{"compound": "orthorhombic Cu2ZnGeSe2S2", "space_group": "Pmn2_1", "method": "HSE06+D3", "volume [Å³ per atom]": 19.6}
{"compound": "NiAu(CN)4", "space_group": "Cmcm", "method": "r²SCAN+rVV10", "largest atomic moment [μB]": 0.53, "magnetisation [T]": 0.00, "lead of parallel spins over the best other order [meV per magnetic atom]": -5}
{"compound": "orthorhombic Mg2VO4Br", "space_group": "Pbcm", "system": "point defect F(O)", "method": "the study of a defect in HSE06 (on r²SCAN's structures)", "dopant donor level below the conduction-band bottom, by HSE06 [eV]": 2.04, "defect's deepest level by HSE06, from the nearer band edge [eV]": 1.98}
{"compound": "orthorhombic KAsClF3", "space_group": "Pbca", "method": "G0W0@r²SCAN (with r²SCAN's spin-orbit coupling added)", "calculated least direct gap by G0W0 with spin-orbit coupling [eV]": 8.00, "calculated excess of the least direct gap over the band gap by G0W0 with spin-orbit coupling [eV]": 0.03}
{"compound": "InGaS3", "space_group": "Cmc21", "system": "element: S", "method": "r²SCAN", "energy of a vacancy of S in a face [eV]": 2.45}
{"compound": "orthorhombic NaSrFeF6(120) surface", "space_group": "P2_12_12_1", "method": "PBEsol", "surface energy [J/m²]": 0.39}
{"compound": "rhombohedral KGdTe2", "space_group": "R-3m", "method": "r²SCAN+rVV10", "net magnetic moment [μB per atom]": 0.00}
{"compound": "tetragonal InSb2Te(100) surface", "space_group": "P4/mmm", "method": "RPBE", "adsorption energy of CO by RPBE [eV]": -0.02}
{"compound": "Ba2CaSeO6", "space_group": "Fm-3m", "method": "a hybrid's calculation of manganese's light (HSE06 ΔSCF on r²SCAN+U's structure, scaled to measurement)", "energy of Mn²⁺'s emission [eV]": 2.376}
{"compound": "tetragonal Pd6ZnBi", "space_group": "P4/mmm", "method": "r²SCAN", "volume [Å³ per atom]": 15.9}
{"compound": "orthorhombic Sc3Te(112) surface", "space_group": "Cmcm", "method": "PBEsol", "surface energy [J/m²]": 1.14}
{"compound": "rhombohedral Y2CI2", "space_group": "R-3m", "method": "HSE06+D3", "calculated least direct gap [eV]": 1.50, "calculated band gap with spin-orbit coupling [eV]": 0.75, "density [g/cm³]": 5.78, "energy above competing phases [meV/atom]": -15}
{"compound": "SrAl2O4", "space_group": "P21", "method": "an estimate of Ce³⁺'s light (r²SCAN+U ΔSCF and a learned potential's force constants)", "estimated Stokes shift of Ce³⁺ [eV]": 0.35, "estimated width of each of Ce³⁺'s two emission bands at 300 K [meV]": 240}
{"compound": "triclinic MoGa15Ge4Sb8Te4(101) surface", "space_group": "P1", "method": "r²SCAN+rVV10", "surface energy [J/m²]": 0.78}
{"compound": "triclinic Sr12Bi12O32(SO4)", "space_group": "P1", "system": "spin polarisation off", "method": "r²SCAN", "formation energy [eV per atom]": -1.98}
{"compound": "monoclinic MnPt11Ge24", "space_group": "P2/m", "method": "r²SCAN", "remark": "the magnetic order is undecided", "net magnetic moment [μB per atom]": 0.00}